DFT results

formula & space group & case & measured & method & remark & result \\
\hline
SrCaZn$_{2}$Cl$_{8}$ & I-4, no. 82 & - & - & PBEsol & - & atomic volume 24 A^3/atom \\
Rb$_{4}$SSe & P4/mmm, no. 123 & -1% biaxial strain in the (001) plane & - & PET-MAD-S 1.6+D3(BJ) (machine-learned potential) & - & energy relative to the unstrained structure 0.811 meV atom⁻¹; average in-plane stress (tensile positive) -0.330 GPa \\
W2TiSiC4 & P3m1 & -1% biaxial strain in the (0001) plane & - & PET-MAD-S 1.6 (machine-learned potential) & - & atomic volume 12 A^3/atom \\
Al$_{5}$Sb$_{3}$As$_{2}$ & Cm, no. 8 & +2.25% biaxial strain in the (001) plane, other dimensions held & - & HSE06 & - & average nearest-neighbor distance 2.582 Å; distance from aluminum to the closest atom in its first coordination shell 2.496 Å; maximum distance from Al to its first-shell neighbors 2.707 Å \\
Ba3Ti2S7 & I4/mmm & - & - & optB88-vdW & - & atomic volume 25 A^3/atom \\
MnTiF$_{6}$ & Fm-3m, no. 225 & - & - & WC & - & atomic volume 16 A^3/atom \\
Y3Zr3Sb5As & Cm & - & - & PBEsol & - & incompressibility 84 GPa \\
Rb$_{2}$Ca$_{2}$AsSb & P4mm, no. 99 & - & - & HSE06 & - & atomic volume 38 A^3/atom \\
BiSbO4 & Cm & - & - & PBEsol & - & Debye temperature from elastic constants 305.8 K \\
Al$_{5}$N$_{3}$P$_{2}$ & R-3m, no. 166 & - & - & optPBE-vdW & - & DOS near E$_{F}$ (about ±0.2 eV) 0.180 states/eV per atom \\
trigonal BaSi2 & P-3m1 & at 4 GPa & - & r²SCAN & - & ρ$_{0λ}$ along c 28.45 10⁻¹⁶ Ω m² \\
CoIr2 & P-3m1 & - & - & r²SCAN & - & atomic volume 13 A^3/atom \\
Ga$_{5}$Al$_{2}$SbAs$_{6}$ & R3m, no. 160 & +1% uniaxial strain along [11-20] & - & PBEsol & - & computed E$_{gap}$ 0.0 eV \\
Ca$_{2}$Fe$_{4}$B$_{4}$ON & Cmmm, no. 65 & - & - & PBEsol+DMFT & - & maximum PM-phase persistent d-shell moment 0.907 Bohr magnetons; maximum instantaneous local moment of a d shell 1.924 Bohr magnetons; ratio of the quasiparticle effective mass to the band mass 2.369 \\
Ta$_{2}$VN$_{3}$ & Amm2, no. 38 & - & - & SevenNet-0 (machine-learned potential) & without LO-TO splitting & highest-frequency Γ mode without LO–TO splitting 545 cm-1 \\
Hf$_{2}$SnS$_{3}$Se$_{3}$ & P3m1, no. 156 & - & - & optB88-vdW & doubtful: the gap is so narrow that the bands may be inverted & orientationally averaged effective hole mass (harmonic average) 0.277 mₑ \\
Ni$_{2}$CuIn & P4/mmm, no. 123 & - & - & PET-OMat-S (machine-learned potential) & - & lowest q = 0 optical phonon frequency ν$_{opt}$ (minus sign if imaginary) 113.8 cm-1 \\
Mg2IrPtCu4 & I4/mmm & - & - & HSE06 & - & atomic volume 14 A^3/atom \\
La$_{2}$PdCu$_{3}$ & Pmm2, no. 25 & - & - & PBEsol & - & polycrystalline P-wave velocity 3.644 km s⁻¹; polycrystalline transverse sound velocity 1.494 km s⁻¹; Debye temperature from elastic constants 184.4 K \\
BaPd$_{2}$P$_{2}$ & P4/mmm, no. 123 & - & - & r2SCAN-L & - & atomic volume 21 A^3/atom \\
β-Si$_{3}$N$_{4}$ & - & +0.5% biaxial strain in the (0001) plane & unstrained Si3N4 (P63/m): volume 10.42 Å³/atom (diffraction) & r2SCAN+rVV10 & - & atomic volume 10 A^3/atom \\
Ta$_{3}$WCo$_{2}$ & Fmm2, no. 42 & -1.5% biaxial strain in the (001) plane & - & PBEsol+DMFT & - & computed E$_{gap}$ 0.0 eV \\
Mg$_{2}$ZnTe$_{3}$ & P6$_{3}$/mcm, no. 193 & - & - & PBEsol & - & E$_{form}$ -0.6 eV atom⁻¹ \\
MoIr$_{2}$Cu & P4/mmm, no. 123 & - & - & HSEsol & - & Debye temperature from elastic constants 409.4 K \\